Computed values

Within HSE06, Tl₂CrFI₃ (Immm) is found to have a net magnetization of 0.57 μ_B/atom.

Within r2SCAN, Sn₄SiGe₃ (P3m1) is found to have a formation energy per atom of 0.06 eV atom⁻¹.

Within PBEsol, silicon replacing aluminum (SiAl) (site 4 of 4) in Al₇N₂As₅ (Cm) (sublattice concentration 1/14) (remark: doubtful: it relaxed to a cell whose proportions differ from the given one's by over 8%) is found to have an energy of substitution of 0.75 eV.

The (001) surface plane of Ti-Fe-Pt compound Ti₂Fe₃Pt₄ (C2/m) (23.0 Å slab) was studied in HSE06 (remark: doubtful), where its work function equals 4.17 eV.

Within vdW-DF3-opt2, the (001) surface plane of niobium cobalt germanide NbCoGe (Pnma) (3.5 Å slab) is found to have a work function of 4.34 eV.

Bismuth replacing arsenic (BiAs) (8-fold site) in tungsten diarsenide (WAs₂) (C2/m) (sublattice concentration 1/24) was studied in r2SCAN, where its energy of substitution equals 1.72 eV.

Platinum replacing lithium (PtLi) in sodium lithium ruthenium oxide Na₂Li₂RuO₄ (C2/m) (sublattice concentration 1/6) was studied in r²SCANh (remark: not the ground state; doubtful), where its theoretical largest energy gap near the Fermi level equals 0.692 eV.

Within r2SCAN, AgGaTe2 (Pmn21) is found to have a mean atomic volume of 31.0 Å3/atom. Measurements on AgGaTe2 (I-42d) find a volume of 29.51 Å³/atom (diffraction).